DFT results

Compound, Symmetry, Case, Functional, Remark, Result, lab value
SrAuSi, P63/mmc, -, PBEsol, -, formation energy -0.66 eV per atom, -
Li8Al, I4/mmm, fixed Ag8Al cell, r2SCAN+rVV10, -, theoretical band gap 0.00 eV, -
Sr4BaS5, I4/mmm, -, PBEsol, -, bulk modulus 51 GPa, -
ordered NbGa0.5Al1.5, R-3m, -, r2SCAN, -, formation energy -0.33 eV per atom, -
CsBiSTe, R3m, -, vdW-DF3-opt2, -, volume 35.0 Å³ per atom, -
Cs2KInBr4, P2/m, -, LDA, doubtful: it includes the strain energy of another functional's geometry, formation energy -1.67 eV per atom, -
LuInGa2N4, P3m1, -, PBEsol, -, bulk modulus 149 GPa, -
fluorite-type iron disilicide, -, -1% biaxial strain parallel to (111), PBEsol, without LO-TO splitting, highest zone-center phonon frequency 333 cm⁻¹, -
wurtzite GaP, P63mc, -, GFN1-xTB (tight binding), -, volume 22.5 Å³ per atom, GaP (F-43m): volume = 20.24 Å³/atom (diffraction)
Sc3InGa2N6, P3m1, -, TASK, -, mean electron effective mass 0.42 electron masses, -
Cs3FBr2, P-3m1, -, PBEsol, -, bulk modulus 15 GPa, -
ordered Si0.1Ge0.9, R3m, -, MACE-MPA-0 (machine-learned potential), -, shear modulus (Hill average) 43.20 GPa; Young's modulus (Hill average) 108.7 GPa; elastic constant C11 140.0 GPa; elastic constant C12 46.31 GPa; elastic constant C13 38.09 GPa; elastic constant C33 148.3 GPa, -
MgSc2SnO6, R3, pressurized to 4 GPa, DD-r2SCANH, -, theoretical band gap 6.93 eV, -
ordered Mg0.4Cd0.6S0.6Se0.4, R3m, -3% biaxial strain parallel to (0001), r2SCAN, -, "energy relative to the unstrained cell 14.01 meV/atom; mean in-plane stress, positive in tension -2.977 GPa", -
GaSi5, P-3m1, -, PBEsol, -, "density of states within about 0.2 eV of the Fermi level 0.444 states/eV per atom; Drude plasma energy (mean over directions) 13.44 eV; Drude plasma energy (in the basal plane) 14.04 eV; Drude plasma energy (along c) 12.15 eV; resistivity times mean free path, ρλ (mean over directions) 4.362 10⁻¹⁶ Ω m²; resistivity times mean free path, ρλ (in the basal plane) 4.044 10⁻¹⁶ Ω m²", -
strontium titanium oxide, Pnma, fixed CaTiO3 cell, PBEsol, doubtful: two programs disagree under PBEsol, static dielectric constant 124.7, "unstrained SrTiO3 (cubic, Pm-3m): static permittivity = 300"
PbBrI, R-3m, +2% biaxial strain parallel to (0001), HSE06+D3, without LO-TO splitting, highest zone-center phonon frequency 125 cm⁻¹, -
TiMnSn2O8, Immm, -, PBEsol+SOC, -, "largest spin moment on one atom 2.712 μB; largest orbital moment on one atom, in size 0.027 μB", -
TlNaCu2Se2, P-3m1, -, PBEsol, -, bulk modulus 46 GPa, -
VPt3, Fmmm, -, HSE06, -, net magnetic moment 0.30 μB per atom, "VPt3 (Cu3Au type, Pm-3m): saturation moment per atom = 0.0253 μB (atomically ordered)"
rhombohedral antimony, R-3m, -, PBEsol, "doubtful: the k-mesh, or the interpolation on it, may be too coarse", density of states within about 0.2 eV of the Fermi level 0.072 states/eV per atom, -
SrCaNCl, P-3m1, -, PET-OMat-S (machine-learned potential), -, formation energy -1.58 eV per atom, -
Cd6HfO8, Fm-3m, on the lattice of Ca6HfO8, r2SCAN+D3(BJ), without LO-TO splitting, highest zone-center phonon frequency 592 cm⁻¹, -
ScYAl2N4, P2/m, -, r2SCAN, -, density 4.754 g/cm³; mean distance to the nearest neighbour 2.147 Å; lattice constant a 5.352 Å; lattice constant b 3.123 Å; lattice constant c 5.410 Å; β of the conventional cell 109.6 °, -
ordered AgGe2Sb2.5As0.5, Cm, -, r2SCAN, -, density of states within about 0.4 eV of the Fermi level 0.178 states/eV per atom, -
Pt2Rh3Au4, Fmm2, -, SCAN, "doubtful: the run may have ended in a false, metastable or unconverged electronic or spin state", density of states within about 0.4 eV of the Fermi level 1.335 states/eV per atom; largest spin moment on one atom 0.000 μB, -
BaSrMgWO6, F-43m, pressurized to 7.5 GPa, HSE06, -, theoretical band gap 4.42 eV, -
V3In, Pm-3n, -, MACE-MPA-0 (machine-learned potential), -, formation energy 0.13 eV per atom, -
Co2SnGe2, P-3m1, -, vdW-DF-cx, -, volume 15.1 Å³ per atom, -
LiSr2CuSb2, P-6m2, on the lattice of LiSr2CuAs2, r2SCAN, -, theoretical smallest direct gap 0.697 eV, -
SrRhGe2Si, I4mm, -, SevenNet-0 (machine-learned potential), -, volume 19.8 Å³ per atom, -
ordered Rb0.5K0.5MgAs, P4mm, -, HLE17, doubtful, hole mass (harmonic mean over directions) 0.796 m_e, -